Calculations on triclinic TiSi2GeO8 in P-1, no. 2 (at 12 GPa) with r²SCAN (remark: doubtful) yield a CBM effective mass of 2.29 m₀.
Calculations on rhombohedral BaAu4Bi2 in R-3m, no. 166 (+2% (0001) biaxial strain, out-of-plane dimension fixed) with GGA-PBE yield a mean distance to the closest neighbouring atom of 3.030 Å, a shortest Bi–neighbor distance in the first coordination shell of 2.911 Å and a longest center-to-vertex distance in the Bi coordination polyhedron of 3.008 Å.
With LDA, we obtain for alpha-quartz SiO2 in P3121 a wavenumber of the lowest-lying optical phonon at the Brillouin zone centre (negative if imaginary) of 128.9 cm⁻¹.
Calculations on orthorhombic Ca2AgSn in Amm2, no. 38 with revPBE+D3(BJ) yield a density of electronic states g(E) within roughly 0.2 eV on either side of the Fermi level of 0.476 states/eV per atom and a mean carrier speed at the Fermi energy of 4.375 10⁵ m/s.
With GGA-PBE, we obtain for Zr6AgGa2 in P-62m (on the lattice of Zr6CoGa2) a mean distance to the closest neighbouring atom of 2.835 Å and a mean distance d_avg of the 6 nearest atoms from the Ag site of 2.758 Å.
Calculations on tetragonal AgInMo2O8 in I-4, no. 82 (at 15 GPa) with HSE06@PBE yield a theoretical band gap of 2.2 eV. Experiment gives AgInMo2O8 (phase not stated) an optical gap of 2.25 eV (powder, nanostructure, hydrothermal nanosheets, from absorption edge, UV-vis diffuse reflectance).
Calculations on trigonal ZrTe2 in P-3m1, no. 164 (+1.5% (0001) biaxial strain, out-of-plane dimension fixed) with PBE+D3(BJ) yield a mean distance to the closest neighbouring atom of 2.899 Å, a shortest Zr–neighbor distance in the first coordination shell of 2.899 Å and a longest center-to-vertex distance in the Zr coordination polyhedron of 2.899 Å.
With PET-OMat-S (machine-learned potential), we obtain for TaNbP2 in Imm2 a G_H of 111.8 GPa and an E_Hill of 282.1 GPa.
With GLLB-SC, we obtain for ZnTe in P63mc a CBM effective mass of 0.11 m₀. When ZnTe (F-43m) is measured, the electron mass is 0.13 m_e.
With revPBE, we obtain for tetragonal BaSrCu4O4 in I-4m2, no. 119 (remark: doubtful: it includes the strain energy of another functional's geometry) an E_f of -1.2 eV per atom.
Calculations on orthorhombic ordered W0.5Mo0.5N in Pmm2, no. 25 ((100)-plane biaxial strain: -3%) with GGA-PBE yield a longest center-to-vertex distance in the N coordination polyhedron of 2.174 Å and a (100) out-of-plane strain of 2.320 %.
With GGA-PBEsol, we obtain for tetragonal ordered Hf0.5Ti0.5O2 in I-4m2, no. 119 (+2% (001) biaxial strain, out-of-plane dimension fixed) a wavenumber of the lowest-lying optical phonon at the Brillouin zone centre (negative if imaginary) of -198.6 cm⁻¹, a mean clamped-ion dielectric constant of 5.465, a n_∞ (orientational average) of 2.338 and an optical birefringence (extraordinary minus ordinary) of -0.132. Experiment gives Hf0.5Ti0.5O2 (orthorhombic, Pbcn) a refractive index of 2.08 (film, at 550 nm, as deposited, XPS Hf:Ti 0.48:0.52).
Calculations on trigonal ordered Hf0.5Ti0.5N in P-3m1, no. 164 with GGA-PBEsol yield an E_f of -1.9 eV per atom.
With PET-OMAD-S (machine-learned potential), we obtain for a two-dimensional (2D) nanosheet of WMo2S6 (biaxial in-plane strain ε = +2.4%) a ΔE vs. the undeformed cell of 16.79 meV/atom and a mean in-plane stress (σ_xx + σ_yy)/2 (negative in compression) of 3.747 N/m.
With GGA-PBE, we obtain for Cs2CuScCl6 in P-3m1 (-1.5% biaxial strain in the (11-20) plane, other dimensions held) a theoretical lowest direct bandgap of 1.596 eV.
Calculations on hexagonal ordered Sn0.5Ge0.5 in P63mc, no. 186 with PET-MAD-S 1.6 (machine-learned potential) yield a K_0 of 51 GPa.
With WC, we obtain for hexagonal K2Hg2BiSb in P-6m2, no. 187 (at 1 GPa) a theoretical band gap of 0.0 eV.
Calculations on CaAl2 in P6/mmm (started as P6/mmm) with PET-MAD-S 1.6 (machine-learned potential) yield a wavenumber of the lowest-lying optical phonon at the Brillouin zone centre (negative if imaginary) of 138.5 cm⁻¹.
Calculations on CrB2 in P63/mmc with GGA-PBEsol yield a K_0 of 300 GPa. When CrB2 (P6/mmm) is measured, the bulk modulus is 240.2 GPa (single crystal, 300 K, rectangular parallelepiped resonance).
With PBE+D4, we obtain for S in P3121 a G_H of 11.21 GPa, an E_Hill of 28.27 GPa, an elastic stiffness constant C11 of 18.21 GPa, an elastic stiffness constant C12 of 6.72 GPa and an elastic stiffness constant C13 of 15.62 GPa. As measured, S (Fddd) has a Young's modulus of 19.4 GPa. As measured, S (amorphous, glassy) has a shear modulus of 2.1 GPa (273 K).
With GFN1-xTB (tight binding), we obtain for HfTiZr2S8 in C222 (-1.5% biaxial strain in the (100) plane) a directionally averaged hole effective mass (harmonic mean) of 0.589 m₀, a ΔE vs. the undeformed cell of 1.799 meV/atom and a mean biaxial stress (tension positive) of -0.840 GPa.
With r²SCAN, we obtain for orthorhombic TaWNb in Amm2, no. 38 (fixed TaWMo cell) a mean distance to the closest neighbouring atom of 2.759 Å and a mean distance d_avg of the 8 nearest atoms from the Nb site of 2.778 Å.
Calculations on orthorhombic RuNbO4 in Cmmm, no. 65 ((100)-plane biaxial strain: +2.4%) with LAK yield a net magnetization of 0.2 μ_B/atom.
Calculations on Ba2SrTi3O9 in Cm with r²SCAN yield an E_f of -3.5 eV per atom.